{"compound": "MnCoZn2", "space_group": "I4/mmm", "method": "DFT (LDA)", "orbital magnetic moment of the most magnetic element [Bohr magnetons]": 0.030}
{"compound": "ordered In0.5Ga0.25Al0.25N", "space_group": "No. 38", "system": "+1% uniaxial strain parallel to [100]", "method": "AK13", "strong-absorption onset (α = 10 μm⁻¹) [eV]": 2.980, "spectral reflectance at 589 nm [%]": 18.37, "refractive index n (λ = 589 nm)": 2.472, "optical constant k at λ = 589 nm": 0.243, "refractive index n (λ = 193 nm)": 2.352, "optical constant k at λ = 193 nm": 1.094}
{"compound": "bismuth tungstate", "space_group": "No. 12", "system": "biaxially strained by -3% in the (100) plane, cell otherwise fixed", "method": "DFT-r2SCAN", "remark": "doubtful", "conduction-band effective mass [m₀]": 2.15}
{"compound": "Ag2AlBO4", "space_group": "No. 82", "method": "SevenNet-l3i5 (machine-learned potential)", "shear modulus (VRH average) [GPa]": 40.84, "Young's modulus (Voigt–Reuss–Hill average) [GPa]": 112.1, "elastic constant C11 [GPa]": 215.6, "elastic constant C12 [GPa]": 105.7, "elastic constant C13 [GPa]": 127.2, "elastic constant C33 [GPa]": 174.6}
{"compound": "NiSnBi", "space_group": "No. 166", "method": "DFT (LDA)", "V/N [Å^3/atom]": 21.8}
{"compound": "NaSnF2Br", "space_group": "No. 11", "system": "using the NaSnF2Cl cell parameters", "method": "DFT-PBEsol", "calculated energy band gap [eV]": 2.84}
{"compound": "carbon dioxide phase I", "system": "at a pressure of 4 GPa", "method": "r2SCAN+D3(BJ)", "remark": "without LO-TO splitting", "highest Γ-point phonon frequency [1/cm]": 2415, "experimental value": "CO2 (alpha-CO2 (cubic), Pa-3): highest zone-centre phonon 2344 cm⁻¹ (film, 65 K, infrared transmission spectroscopy)"}
{"compound": "Mn4P2O9", "space_group": "No. 62", "method": "PBEsol+U", "maximum local spin moment [Bohr magnetons]": 4.640}
{"compound": "Cu2CdHfSe4", "space_group": "No. 121", "system": "+1% uniaxial strain parallel to [001]", "method": "DFT-PBEsol", "E_strain [meV atom⁻¹]": 0.210, "tension-positive uniaxial stress [GPa]": 0.327}
{"compound": "Co2Ir4GaAl", "space_group": "P4/mmm", "method": "DFT (LDA)", "net magnetization [Bohr magnetons per atom]": 0.68}
{"compound": "SrV10O15", "space_group": "No. 64", "system": "+3% uniaxial strain parallel to [010]", "method": "DFT-PBEsol", "remark": "without LO-TO splitting", "highest Γ-point phonon frequency [1/cm]": 709}
{"compound": "Pb2TaNbO7", "space_group": "No. 38", "method": "DFT-HSE06", "calculated energy band gap [eV]": 3.30}
{"compound": "Pb3Hg2S4Te", "space_group": "No. 44", "method": "DFT-r2SCAN", "calculated energy band gap [eV]": 0.84}
{"compound": "TiSn3O8", "space_group": "No. 71", "system": "(001) biaxial strain, ε = -1%", "method": "DFT-HSE06", "calculated smallest direct gap [eV]": 4.011, "direction-averaged hole mass m_h (harmonic mean) [m₀]": 1.492, "E_strain [meV atom⁻¹]": 4.695, "average in-plane stress (tensile positive) [GPa]": -6.096}
{"compound": "CsNa2As", "space_group": "R-3m", "method": "DFT-HSE06", "V/N [Å^3/atom]": 34.6}
{"compound": "carbon monoxide", "space_group": "No. 62", "system": "at a pressure of 0.5 GPa", "method": "GW (G0W0@HSE06)", "remark": "doubtful: the result may owe much to the strain of another method's geometry", "spectral reflectance at 589 nm [%]": 1.970, "refractive index n (λ = 589 nm)": 1.327, "refractive index n (λ = 193 nm)": 1.369, "optical constant k at λ = 193 nm": 0.000, "experimental value": "CO (P213): refractive index 1.3 (film, at 632.8 nm, 20 K, laser interferometry)"}